Y2C electride in R-3m, +0.8% biaxial strain in the (0001) plane / BEEF-vdW / average DOS within approximately ±0.2 eV of the Fermi level 0.920 states/eV per atom / Fermi velocity averaged over the Fermi surface 2.027 10⁵ m/s / strain energy 1.632 meV per atom / mean in-plane normal stress in the tension-positive convention 1.431 GPa
F1 I2 K1 Sn1 in P2$_{1}$/m, +3% equibiaxial strain in (001), other strain components zero / HSE06+D3(BJ) / calculated band gap 3.17 eV
InAl2P2Sb in I-4m2 / r²SCAN / cell parameter a 4.129 Å / c 17.58 Å / density 3.905 g/cm³ / average nearest-neighbor distance 2.477 Å
Al1 Mg1 Pt2 Sr1 in I$\bar{4}$m2, constrained to the CaMgPt$_{2}$Al lattice / r2SCAN+SOC / average DOS within approximately ±0.2 eV of the Fermi level 0.367 states/eV per atom
Hf1 N6 Ti4 V1 in P3m1 / r²SCAN / average DOS within approximately ±0.4 eV of the Fermi level 0.478 states/eV per atom
Br3 Cl2 In5 in C2/m / HSE06 / calculated band gap 1.80 eV
Ba2 La1 O6 Ru1 in R$\bar{3}$, under biaxial strain of -0.75% in the (0001) plane / HSE06 (remark: not the ground state) / average volume per atom 15.4 Å^3/atom; vs measured: unstrained Ba2 La1 O6 Ru1 (P-1): volume 15.59 Å³/atom (diffraction)
Ga1 N3 Sc2 in I4/mmm, under biaxial strain of +2% in the (001) plane / r²SCAN / average volume per atom 11.1 Å^3/atom
As1 In6 N1 P4 in P3m1 / PET-OMat-S (machine-learned potential) / average volume per atom 25.2 Å^3/atom
Ba3 Lu4 O9 in R3, ε_[1$\bar{1}$00] = +0.75%, uniaxial / r²SCAN / strain energy 0.471 meV per atom / uniaxial tensile stress (negative in compression) 1.247 GPa
In1 V2 in I4/mmm / GGA-PBEsol / average DOS within approximately ±0.2 eV of the Fermi level 0.711 states/eV per atom / Fermi velocity averaged over the Fermi surface 3.436 10⁵ m/s / G$_{VRH}$ 91.07 GPa / polycrystalline Young's modulus (Hill) 226.5 GPa / C$_{11}$ 248.0 GPa / C$_{12}$ 118.8 GPa
anti-ReO3 Cu$_{3}$N, under biaxial strain of +2.4% in the (110) plane / rev-vdW-DF2 / strain energy 7.852 meV per atom / mean in-plane normal stress in the tension-positive convention 3.572 GPa
Cs2 S3 Si1 in C2/m, ε_[010] = -0.75%, uniaxial / GGA-PBEsol / average volume per atom 32.2 Å^3/atom
HfTi2In in P4/mmm / PBEsol+DMFT / largest long-lived d-shell local moment in the paramagnetic state 0.260 μB / largest instantaneous d-electron local moment 1.670 μB / mass enhancement factor 1.215
L12 Fe$_{3}$Pt in Pm$\bar{3}$m / HSE06 (remark: doubtful: the run may have ended in a false, metastable or unconverged electronic or spin state; without LO-TO splitting) / highest Γ-point phonon frequency 242 cm-1
Rh1 Zr3 in Pm$\bar{3}$n / GGA-PBEsol / lowest q = 0 optical phonon frequency ν$_{opt}$ (minus sign if imaginary) 91.04 cm-1
Ge1 La1 Mo1 O8 Y1 in I$\bar{4}$ / GGA-PBEsol / calculated band gap 2.49 eV
Os4Si3Ge in R3 / HSE06 / calculated direct band gap 1.141 eV / m$_{h}$* (harmonic average over directions) 0.743 m0 / G$_{VRH}$ 101.3 GPa / polycrystalline Young's modulus (Hill) 266.2 GPa / C$_{11}$ 426.3 GPa / C$_{12}$ 166.0 GPa
2H-SnS$_{2}$ in P$\bar{3}$m1, -3% axial strain along [1$\bar{1}$00] at fixed cross-section / rev-vdW-DF2 / calculated direct band gap 1.742 eV; vs measured: unstrained SnS2 (CdI2 type, P-3m1): smallest direct gap 2.88 eV (single crystal, forbidden direct transitions, optical absorption)
Co1 Ni2 Pt2 in I4mm / EAM (force field) / C$_{44}$ 90.65 GPa / Poisson's ratio (Hill) 0.371 / speed of sound (longitudinal, polycrystalline) 4.235 km/s / v$_{t}$ (polycrystal) 1.915 km/s / Debye temperature (elastic) 278.9 K
Mg1 Ni1 Y2 in P4/mmm / GGA-PBEsol (remark: doubtful) / Fermi velocity averaged over the Fermi surface 3.770 10⁵ m/s
Al2 C1 in P6$_{3}$/mmc / PBEsol+D3(BJ) / average volume per atom 12.8 Å^3/atom
Ge1 In2 Pd3 in P6/mmm / LDA / average DOS within approximately ±0.2 eV of the Fermi level 0.524 states/eV per atom
CrB4 in Immm, +1.6% biaxial strain in the (001) plane, other dimensions held / LDA / average DOS within approximately ±0.2 eV of the Fermi level 0.134 states/eV per atom